According to DFT (PBEsol), a thin (100)-oriented layer of MgFeF4 (~10 Å thick ({110} of the parent tetragonal lattice), outermost F replaced by Cl) has a net moment of 0.67 μB/atom.

According to HSE03, a sheet of NiBr2 in R-3m (1 layer) (remark: doubtful: the run may have ended in a false, metastable or unconverged electronic or spin state) has a calculated band gap of 3.05 eV. As measured, NiBr2 (R-3m) has a band gap of 3.4 eV (film, 1 layer, 6 K, constant-current STS).

At the DFT (PBEsol) level, the In_Ge defect in KAgGeF6 in F-43m (1/4 substitution) (remark: doubtful: it includes the strain energy of another functional's geometry) shows a substitution energy of 1.34 eV.

At the DFT (PBEsol) level, the neutral V_Ga defect in GaAl3As3Bi in R3m (32 atoms/cell) (remark: doubtful: the moment doesn't fit the electron count, so bands are partly filled on this k-mesh) shows a net spin moment of the cell of 0.778 μB and a largest spin moment on one atom of 0.062 μB.